Ta6Nb in R-3, (10-11) surface, 8.2 Å film
functional: r2SCAN
density of states within about 0.2 eV of the Fermi energy: 1.199 states/eV per atom

Li3CuCl4 in R3m, (11-20) surface, 3.8 Å film
functional: r2SCAN
surface energy: 0.22 J/m²

orthorhombic beryllium zinc iodide BeZnI4 in I222, #23
functional: r2SCAN+D3(BJ)
calculated max. energy gap near EF: 3.506 eV
calculated E_gap (HOMO-LUMO): 3.506 eV

orthorhombic niobium tungsten ruthenium oxide NbWRu2O8 in Pmmm, #47
functional: LDA
density of states within about 0.4 eV of the Fermi energy: 0.632 states/eV per atom

Ag2ZnSnS4 in Pmc21
functional: PBEsol+D3
remark: doubtful: the gap is so narrow that the bands may be inverted
orientationally averaged effective hole mass (harmonic average): 0.242 m0

tetragonal hafnium silicide Hf3Si2 in P4/mbm, #127, As_Si, 1 in 12
functional: HSE06
substitutional energy: -0.48 eV

trigonal Mg2ScPd2 intermetallic in P-3m1, #164, (10-10) slab, 11.7 Å film
functional: rev-vdW-DF2
remark: doubtful: it includes the strain energy of another functional's geometry
surface energy: 1.32 J/m²

tetragonal HfIn2 intermetallic in P4/mmm, #123
functional: HSE06
density of states within about 0.4 eV of the Fermi energy: 0.572 states/eV per atom

KNaPdS2 in Cmc21, neutral Pd vacancy, 50-atom cell
functional: HSE06
calculated E_gap (HOMO-LUMO): 0.219 eV
largest local spin magnetic moment μ_spin: 0.269 μ_B

tetragonal TiRuAl5 intermetallic in P4/mmm, #123, neutral Ru_Al (11-fold site), 28-atom cell, from the pure elements
functional: LDA
remark: doubtful: it includes the strain energy of another functional's geometry
defect formation energy: 0.81 eV

trigonal lithium iridium bromide Li2IrBr6 in P-31m, #162
functional: LAK
remark: doubtful: it includes the strain energy of another functional's geometry
enthalpy of formation: -1.12 eV per atom

orthorhombic TaVMn intermetallic in Imma, #74, neutral vanadium antisite on the Ta site, 36-atom cell
functional: PBEsol
spin polarization near the Fermi level: 1.19 %
total spin moment per cell: 0.553 μ_B
largest local spin magnetic moment μ_spin: 0.428 μ_B

wolframite-type MoNiO4, Te_Mo, 1 in 4
functional: HSE06
remark: not the ground state
calculated max. energy gap near EF: 2.805 eV
calculated E_gap (HOMO-LUMO): 2.805 eV
total spin moment per cell: 8 μ_B
largest local spin magnetic moment μ_spin: 1.741 μ_B
measured: undoped MoNiO4 (P2/c): band gap = 1.7 eV (polycrystal, 295 K, optical reflectance edge)

monoclinic Rh3Cu7 intermetallic in C2/m, #12, (110) slab, 14.1 Å film
functional: HSEsol
calculated E_gap: 0.00 eV

Nb2MoCrN4 in C2/m, neutral N interstitial, 32-atom cell
functional: r2SCAN
maximum displacement of a host atom from its unrelaxed position: 0.458 angstrom

monoclinic lithium gallium germanide LiGa23Ge3 in C2, #5
functional: PBEsol
density of states within about 0.4 eV of the Fermi energy: 0.393 states/eV per atom

MgAgSn in F-43m, (110) surface, 18.2 Å film
functional: PBEsol
surface energy: 0.86 J/m²

tetragonal rhodium gallium sulfide Rh5GaS8 in I-4m2, #119, neutral O_i, 28-atom cell, from the pure elements
functional: HSE06
remark: doubtful: it includes the strain energy of another functional's geometry
defect formation energy: -1.20 eV

monoclinic F6Ge2Pb in C2/m, #12
functional: HSE06
electron band mass: 0.76 m0

orthorhombic Co2PtNi3 intermetallic in Amm2, #38, (010) slab, 5.1 Å film
functional: HSEsol
remark: doubtful: it includes the strain energy of another functional's geometry
surface energy: 1.99 J/m²

rhombohedral As2Ga2In5Sb5 in R3m, #160, neutral Sb_In (site 3 of 5), 42-atom cell, from the pure elements
functional: r2SCAN
defect formation energy: 1.77 eV

monoclinic hafnium titanium vanadium oxide HfTi2VO8 in Cm, #8, S_O (site 2 of 8), 1 in 32
functional: HSE06
remark: doubtful
calculated max. energy gap near EF: 2.812 eV

D019 Mg3Y in P63/mmc, #194, neutral Vac_Mg, 24-atom cell
functional: HSE06
density of states within about 0.4 eV of the Fermi energy: 0.650 states/eV per atom

rhombohedral BaMgPdAl intermetallic in R3m, #160
functional: r2SCAN
unit-cell parameter a: 4.514 angstrom
c lattice constant: 18.59 angstrom
ρ_calc: 4.481 g/cm³
average nearest-neighbour interatomic distance: 2.853 angstrom
shortest nearest-neighbor distance: 2.612 angstrom